{"formula": "ordered GaP0.8Sb0.2", "sg": "I-4", "xc": "GFN1-xTB (tight binding)", "remark": "without LO-TO splitting", "ω_max(Γ) [cm-1]": 337}
{"formula": "ordered Si0.5Ge0.125Sn0.375", "sg": "Cmm2", "case": "ε_biax = +1.6% in the (001) plane", "xc": "PBEsol", "N(E) within ~0.2 eV of EF [states/eV per atom]": 0.034, "elastic strain energy [meV atom⁻¹]": 4.063, "direction-averaged in-plane stress σip (positive for tension) [GPa]": 1.655}
{"formula": "ScTaCl8", "sg": "P2", "case": "[010]–[100] shear strain: +4.5%", "xc": "PBE", "remark": "doubtful", "direction-averaged hole mass mh (harmonic mean) [mₑ]": 2.171}
{"formula": "Zr2CS MAX phase", "case": "P = 5 GPa", "experimental value": "Zr2CS (P63/mmc) at ambient pressure: volume 15.12 Å³/atom (diffraction)", "xc": "SCAN", "average volume per atom [Å³ per atom]": 15.0}
{"formula": "K2SbNbO6", "sg": "Pm", "case": "+1.5% shear strain between [100] and [010]", "xc": "r2SCAN+rVV10", "electron band mass [mₑ]": 0.27}
{"formula": "NaBiF6", "sg": "R-3", "xc": "PBE0@PBE", "theoretical min. direct gap [eV]": 6.057}
{"formula": "Sc3InAl3N7", "sg": "I4mm", "xc": "PET-OMat-S+D3(BJ) (machine-learned potential)", "ΔEf [eV per atom]": -1.38}
{"formula": "LaNbO4", "sg": "P-4m2", "experimental value": "LaNbO4 (monoclinic fergusonite, C2/c): band gap 4.35 eV (powder, UV-vis diffuse reflectance)", "xc": "PBE", "theoretical min. direct gap [eV]": 2.104}
{"formula": "PrRu3B2", "sg": "P6/mmm", "case": "-1% biaxial strain in the (0001) plane", "xc": "PBEsol", "N(E) within ~0.2 eV of EF [states/eV per atom]": 1.385, "spin polarization ratio near the Fermi energy [%]": 10.45, "max. atomic spin moment ms [μ_B]": 0.211, "elastic strain energy [meV atom⁻¹]": 40.32, "direction-averaged in-plane stress σip (positive for tension) [GPa]": -4.904}
{"formula": "Li4Au2AgAl", "sg": "R-3m", "xc": "MACE-MPA-0 (machine-learned potential)", "average volume per atom [Å³ per atom]": 15.2}
{"formula": "ZnCl2", "sg": "C2/m", "experimental value": "ZnCl2 (P21/c): volume 25.33 Å³/atom (diffraction)", "xc": "rev-vdW-DF2", "average volume per atom [Å³ per atom]": 21.2}
{"formula": "WMo2Si6", "sg": "C222", "case": "ε_biax = -3% in the (001) plane", "xc": "PBE", "average volume per atom [Å³ per atom]": 13.0}